Simulation summary

crystal & symmetry & system & theory & remark & volume [Å³ per atom] & experiment \\
\hline
GaCs4Br5 & I4 & - & GGA-PBEsol & - & 43.1 & - \\
ZnCaSi3 & I4mm & - & WC & - & 18.2 & - \\
ZnNi3C & Pm-3m & (001)-plane biaxial strain: +1.6% & LDA & - & 10.2 & - \\
Hf3TaP4 & P3m1 & - & TM & - & 17.1 & - \\
GaCoMn2 & F-43m & (001)-plane biaxial strain: +1.2% & r²SCAN & - & 12.8 & - \\
ZnCdS2 & P-4m2 & at 1.5 GPa & PET-OMat-S (machine-learned potential) & - & 22.5 & - \\
elpasolite ScKCs2Cl6 & - & - & GGA-PBEsol & - & 31.6 & - \\
HgMgS2 & P3m1 & - & HSE & - & 24.3 & - \\
CdZn4Se4Te & R3m & at 2 GPa & CHGNet 0.3.0 (machine-learned potential) & - & 24.8 & - \\
LiHgBiF6 & P3 & - & vdW-DF3-opt1 & - & 12.2 & - \\
AlCoNbLi & F-43m & - & revPBE0 & - & 12.9 & - \\
luzonite Cu3AsS4 & - & [100] axis strained uniaxially by +2% & MACE-MPA-0 (machine-learned potential) & - & 18.6 & unstrained Cu3AsS4 (Pmn21): volume 18.37 Å³/atom (diffraction) \\
B5N2P2As & I-4m2 & [001] axis strained uniaxially by -2% & HSE & - & 9.4 & - \\
IrCuIn2 & Pmmm & - & SOGGA & - & 16.3 & - \\
Ti3Al5 & Pmmm & - & r²SCAN & - & 15.8 & - \\
beryllium telluride & P42/mnm & [110] axis strained uniaxially by +2% & GGA-PBEsol & - & 23.3 & - \\
Cu6TaVSe8 & P-4m2 & - & HSE & - & 23.2 & - \\
SnZn2PdBa & Imm2 & at 2 GPa & HSE & - & 23.0 & - \\
Zn2AuRu & P4/mmm & - & HSE & - & 14.4 & - \\
sodium silicide & P3m1 & - & r2SCAN+D3(BJ) & - & 25.4 & NaSi (C2/c): volume 24.23 Å³/atom (293 K, diffraction) \\
RhRb3H6 & Fm-3m & [110] axis strained uniaxially by -2.4% & r²SCAN & - & 16.3 & - \\
HfSiC2 & P3m1 & - & OFR2 & - & 13.1 & - \\
Cd3HgZnSTe4 & Cm & - & Stillinger-Weber (force field) & - & 30.7 & - \\
NiPtFe4 & Cmmm & - & GGA-PBEsol & - & 11.9 & - \\
chalcopyrite GaInP2 & - & - & LDA & - & 22.2 & - \\
InNiPtSc & I-4m2 & - & HISS & - & 16.3 & - \\
Al3Ga2Sb5 & Cm & - & r²SCAN & - & 29.2 & - \\
SnNiSc & P63mc & - & SG4 & - & 17.7 & SnNiSc (Pnma): volume 18.03 Å³/atom (diffraction) \\
Pd4Zr3As4 & I-42m & - & HSE & - & 20.1 & - \\
Rh2Ti & Cmmm & (001)-plane biaxial strain: +1% & BEEF-vdW & - & 14.8 & - \\
SnMoO4 & P213 & - & HSE & - & 18.0 & - \\
magnesium metavanadate & C2/m & [100] axis strained uniaxially by -2.4% & MACE-MPA-0 (machine-learned potential) & doubtful: a label or description may not fit the structure that was computed & 14.0 & unstrained MgV2O6 (C2/m): volume 11.28 Å³/atom (diffraction) \\